Formula & Space group & Case & Functional & Atomic volume [Å3/atom] & experiment \\
\hline
InNiTb & P-62m & - & DFT-PBE & 20.5 & - \\
Cu$_{3}$Se$_{2}$O$_{6}$Cl$_{2}$ & C2/m & - & r2SCAN+rVV10 & 15.0 & volume 15.19 Å³/atom (292 K, diffraction) \\
Mg$_{3}$S$_{2}$O$_{11}$Te & P1 & - & DFT (r2SCAN) & 15.0 & - \\
Na$_{2}$KSb & Fm-3m & - & HSEsol & 28.1 & - \\
EuMgSi & P-62m & - & DFT (r2SCAN) & 23.7 & - \\
K2SO4 & P-3m1 & - & r2SCAN+rVV10 & 15.5 & K2SO4 (Pnma): volume 15.17 Å³/atom (50 K, diffraction) \\
Sr2CdAs2 & Cmc21 & - & r2SCAN+rVV10 & 28.5 & volume 28.52 Å³/atom (150 K, diffraction) \\
InK$_{3}$P$_{2}$ & Ibam & - & DFT (r2SCAN) & 31.5 & - \\
MgMn5As4 & P-3m1 & - & DFT (r2SCAN) & 19.1 & - \\
CuCsF$_{5}$ & P4/mmm & - & DFT (r2SCAN) & 18.1 & - \\
aragonite-type PrBO$_{3}$ & - & - & DFT (r2SCAN) & 12.0 & - \\
GdBN$_{2}$ & R-3m & - & DFT-PBE & 14.9 & - \\
NiP & Cmc2$_{1}$ & - & DFT-PBE & 12.5 & NiP (Pbca): volume 12.72 Å³/atom (diffraction) \\
ScDyS$_{3}$ & R32 & - & r2SCAN+rVV10 & 23.0 & - \\
MnNiCl$_{6}$ & R-3 & - & DFT (r2SCAN) & 20.3 & - \\
Cu2HgAlS4 & I-42m & - & DFT (r2SCAN) & 19.8 & - \\
Pd$_{2}$Sr$_{3}$O$_{7}$ & I4/mmm & - & DFT (r2SCAN) & 13.3 & - \\
Bi$_{2}$ScLi$_{3}$ & P-3m1 & - & DFT (r2SCAN) & 21.1 & - \\
InMoTi$_{2}$ & F-43m & - & DFT (r2SCAN) & 17.7 & - \\
LiScC$_{2}$O$_{6}$ & R-3 & - & hybrid DFT (HSE06) & 10.0 & - \\
CoNbB & P4/nmm & - & DFT (r2SCAN) & 11.0 & - \\
AgSO$_{4}$ & P-1 & - & r2SCAN+D4 & 14.5 & - \\
Mn7Rh2 & C2/m & - & DFT (r2SCAN) & 14.2 & - \\
Ce2SbN2 & I4/mmm & - & DFT (r2SCAN) & 21.0 & - \\
OsAlSr$_{2}$O$_{6}$ & Fm-3m & - & hybrid DFT (HSE06) & 11.4 & - \\
WOsLiO$_{6}$ & P-42$_{1}$m & - & DFT (r2SCAN) & 10.8 & - \\
LiTa2W2B5 & Cmcm & - & DFT-PBE & 10.6 & - \\
RhPdTe$_{2}$ & P-3m1 & - & r2SCAN+rVV10 & 20.7 & - \\
ZnS$_{2}$O$_{7}$ & P2$_{1}$/c & without spin polarization & DFT (r2SCAN) & 14.6 & - \\
Be$_{6}$O$_{3}$N$_{2}$ & R3m & - & DFT-PBE & 7.0 & - \\
SnSe & Cmc21 & - & r2SCAN+rVV10 & 27.2 & SnSe (Fm-3m): volume 27.27 Å³/atom (diffraction) \\
La2FeReN5 & P4/mmm & - & DFT (r2SCAN) & 12.8 & - \\